Calculated properties

With GGA-PBEsol, we obtain for rhombohedral CoAg [No. 166] (under 2 GPa) an a-axis lattice constant of 2.661 angstrom, a c lattice constant of 13.25 angstrom, a theoretical density of 10.23 g/cm^3, an avg. NN distance r_NN of 2.661 angstrom, a d_min(Co–first shell) of 2.661 angstrom and a longest Co–neighbour distance in the first coordination sphere of 2.690 angstrom. With GGA-PBEsol, we obtain for tetragonal MnCdAl2 [No. 139] an a-axis lattice constant of 3.913 angstrom, a c lattice constant of 8.010 angstrom, a theoretical density of 5.992 g/cm^3 and an avg. NN distance r_NN of 2.767 angstrom. Calculations on Mg3TiRh4 [P4/mmm] (+1.2% uniaxial strain along [001]) with r²SCAN yield an a-axis lattice constant of 4.319 angstrom, a c lattice constant of 6.283 angstrom, a theoretical density of 7.542 g/cm^3, an avg. NN distance r_NN of 2.657 angstrom, a d_min(Mg–first shell) of 2.643 angstrom and a longest Mg–neighbour distance in the first coordination sphere of 2.699 angstrom. With r²SCAN, we obtain for rhombohedral ordered Cd0.5Zn0.5S0.5Se0.5 [No. 160] an a-axis lattice constant of 4.061 angstrom, a c lattice constant of 40.35 angstrom, a theoretical density of 4.994 g/cm^3, an avg. NN distance r_NN of 2.438 angstrom, a d_min(S–first shell) of 2.322 angstrom and a longest S–neighbour distance in the first coordination sphere of 2.524 angstrom. Calculations on monoclinic FrAgSnCl2F4 [No. 5] ((001) biaxial strain, ε = +0.8%) with HSE yield an a-axis lattice constant of 6.715 angstrom, a b lattice parameter of 10.83 angstrom, a c lattice constant of 6.742 angstrom, a theoretical density of 4.098 g/cm^3, an avg. NN distance r_NN of 2.274 angstrom and a d_min(Cl–first shell) of 2.445 angstrom. With GGA-PBEsol, we obtain for tetragonal Sc5CoGa4 [No. 123] ((001) biaxial strain, ε = -1%) an a-axis lattice constant of 3.170 angstrom, a c lattice constant of 17.29 angstrom, a theoretical density of 5.379 g/cm^3, an avg. NN distance r_NN of 2.814 angstrom, a d_min(Ga–first shell) of 2.862 angstrom and a longest Ga–neighbour distance in the first coordination sphere of 3.596 angstrom. Calculations on monoclinic ordered PtSSe0.5Te0.5 [No. 11] (under 2 GPa) with r²SCAN+D3(BJ) yield an a-axis lattice constant of 4.989 angstrom, a b lattice parameter of 3.722 angstrom, a c lattice constant of 12.83 angstrom, a theoretical density of 9.216 g/cm^3, an avg. NN distance r_NN of 2.451 angstrom and a d_min(Te–first shell) of 2.614 angstrom. With HSE, we obtain for half-Heusler TiNiGe [F-43m] an a-axis lattice constant of 5.604 angstrom, a theoretical density of 6.763 g/cm^3, an avg. NN distance r_NN of 2.427 angstrom, a d_min(Ni–first shell) of 2.427 angstrom and a longest Ni–neighbour distance in the first coordination sphere of 2.427 angstrom. When TiNiGe (NiTiSi type, Pnma) is measured, the density is 7.11 g/cm³ (293 K, X-ray density, X-ray diffraction). Calculations on monoclinic Nb2MoAl12 [No. 8] (uniaxial strain ε = +1% along [010]) with r²SCAN yield an a-axis lattice constant of 5.301 angstrom, a b lattice parameter of 18.12 angstrom, a c lattice constant of 5.248 angstrom, a theoretical density of 4.045 g/cm^3, an avg. NN distance r_NN of 2.652 angstrom and a d_min(Mo–first shell) of 2.587 angstrom. Calculations on monoclinic CdGePSb [No. 5] with r²SCAN yield an a-axis lattice constant of 8.578 angstrom, a b lattice parameter of 11.63 angstrom, a c lattice constant of 5.967 angstrom, a theoretical density of 5.244 g/cm^3 and an avg. NN distance r_NN of 2.501 angstrom. Calculations on cubic copper(I) tetracyanoborate [No. 215] with HSE yield an a-axis lattice constant of 5.441 angstrom, a theoretical density of 1.839 g/cm^3, an avg. NN distance r_NN of 1.277 angstrom, a d_min(C–first shell) of 1.151 angstrom and a longest C–neighbour distance in the first coordination sphere of 1.151 angstrom. Experimentally, CuBC4N4 (P-43m) has a = 5.431 Å (X-ray diffraction) and a density of 1.849 g/cm³ (from X-ray cell). Calculations on monoclinic ordered Hf0.5Ti0.5MoN [No. 6] with r²SCAN yield an a-axis lattice constant of 4.784 angstrom, a b lattice parameter of 3.004 angstrom, a c lattice constant of 5.317 angstrom, a theoretical density of 9.698 g/cm^3, an avg. NN distance r_NN of 2.114 angstrom and a conventional unit-cell parameter β of 91.15 °. Calculations on tetragonal Cr8Co [No. 139] with GGA-PBEsol yield an a-axis lattice constant of 8.421 angstrom, a c lattice constant of 2.819 angstrom, a theoretical density of 7.890 g/cm^3, an avg. NN distance r_NN of 2.417 angstrom, a d_min(Cr–first shell) of 2.400 angstrom and a longest Cr–neighbour distance in the first coordination sphere of 2.453 angstrom. Calculations on WMoTe4 [Amm2] with r²SCAN+rVV10 yield an a-axis lattice constant of 3.558 angstrom, a b lattice parameter of 14.54 angstrom, a c lattice constant of 6.130 angstrom, a theoretical density of 8.274 g/cm^3 and an avg. NN distance r_NN of 2.723 angstrom. Calculations on Sb2O3 [P21/m] (at 2 GPa) with r²SCAN+D3(BJ) yield an a-axis lattice constant of 6.718 angstrom, a b lattice parameter of 7.396 angstrom, a c lattice constant of 6.805 angstrom, a theoretical density of 5.976 g/cm^3, an avg. NN distance r_NN of 1.980 angstrom and a d_min(Sb–first shell) of 1.966 angstrom. As measured, Sb2O3 (valentinite, orthorhombic, Pccn) at ambient pressure has a density of 5.8292 g/cm³ (X-ray). With r²SCAN, we obtain for MgPb2Sn3Te5Se [Cm] an a-axis lattice constant of 19.64 angstrom, a b lattice parameter of 4.472 angstrom, a c lattice constant of 9.071 angstrom, a theoretical density of 6.519 g/cm^3, an avg. NN distance r_NN of 2.978 angstrom and a conventional unit-cell parameter β of 104.8 °.